First-principles data

formula	space group	case	functional	result	measured
NaCrO2	C2/m	-	HSE03	net magnetic moment 0.00 μB per atom	-
monoclinic AlGaO$_{3}$	-	[001]–[010] shear strain: +6.75%	DFT-PBEsol	theoretical band gap 3.23 eV	AlGaO3 (alloy, R-3c): band gap = 6.45 eV (film, XPS energy-loss onset)
cobalt aluminide	Pm$\bar{3}$m	constrained to the IrAl lattice	DFT (LDA)	density of states within about 0.2 eV of the Fermi level 0.610 states/eV per atom; mean Fermi velocity 2.708 10⁵ m/s; largest spin moment on one atom 0.000 μB	-
sodium niobium oxide	Amm2	-	GW (G0W0@PBE)	theoretical smallest direct gap 4.526 eV	NaNbO3 (Pbcm): smallest direct gap = 4.45 eV (295 K, spectroscopic ellipsometry)